DFT results

According to PBE, the (0 0 1) face of monoclinic GeTi2O6 [C2] (17.8-Å-thick slab) has a calculated minimum direct band gap of 3.369 eV.
At the HSE06@PBE level, the (1 1 1) face of vacancy-ordered double perovskite PtCs2I6 (6.5-Å-thick slab) shows a calculated minimum direct band gap of 1.835 eV. Experimentally, bulk PtCs2I6 (Fm-3m) has a band gap of 1.3 eV (powder, experimental gap).
At the PBE+D3(BJ) level, Ga2Al3As5 [I-4m2] shows a calculated minimum direct band gap of 1.122 eV.
According to PW91, the (11-20) surface of CdHgZnSe3 [P3m1] (6.3 Å film) has a calculated minimum direct band gap of 1.299 eV.
According to PBE0, Ga4P2AsSb [R3m] has a calculated minimum direct band gap of 0.832 eV.
At the LDA level, the (10-11) face of boron subarsenide (B6As) (9.7-Å-thick slab) shows a calculated minimum direct band gap of 0.261 eV. In experiments on B6As (R-3m), the smallest direct gap is 3.46 eV (film, room-temperature spectroscopic ellipsometry).
According to HSE06@PBE, Al5PAs4 [Cm] has a calculated minimum direct band gap of 2.620 eV.
At the HSE06@PBE level, an ultrathin sheet of 3R-MoSe2 (1L nanosheet) (remark: doubtful: the step to a band edge, which was taken from another method's bands, may not hold here) shows a calculated minimum direct band gap of 2.126 eV. In experiments on bulk MoSe2 (P63/mmc), the smallest direct gap is 1.42 eV (bulk).
At the HSE06@PBE level, the (001) surface of α-cristobalite SiO2 [P43212] (8.6 Å film) shows a calculated minimum direct band gap of 5.707 eV. As measured, bulk SiO2 (P42/mnm) has an optical gap of 8.75 eV (single crystal, 290 K, optical absorption threshold).
According to HSE06@PBE, an ultrathin sheet of hexagonal InTe [P6_3/mmc] (layer count 2) has a calculated minimum direct band gap of 1.613 eV. Experimentally, InTe (P63/mmc) has a band gap of 2.1 eV (film, 1 layer, scanning tunnelling spectroscopy).
According to r²SCAN, tetragonal ordered Sr0.5Ca0.5TiO3 [I-42m] has a calculated minimum direct band gap of 2.602 eV.
According to HSE06@PBE, the (11-20) face of wurtzite CdS (6.3-Å-thick slab) has a calculated minimum direct band gap of 2.867 eV. In experiments on bulk CdS (P63mc), the band gap is 2.4 eV (bulk).
According to HSE06, the (0001) face of lonsdaleite Ge (slab thickness 13.2 Å, H-passivated) has a calculated minimum direct band gap of 0.749 eV.
According to HSEsol, the (11-20) face of rhombohedral ordered Cd0.5Hg0.5S0.5Se0.5 [R3m] (4.2-Å-thick slab) has a calculated minimum direct band gap of 2.455 eV.
According to GLLB-SC, hexagonal ordered Si0.5Ge0.5 [P-6m2] has a calculated minimum direct band gap of 0.892 eV.
According to MS2, the (110) surface of zinc-blende ZnS [F-43m] (9.6 Å film) has a calculated minimum direct band gap of 2.670 eV. Experimentally, bulk ZnS (β, F-43m) has a band gap of 3.6 eV (0 K).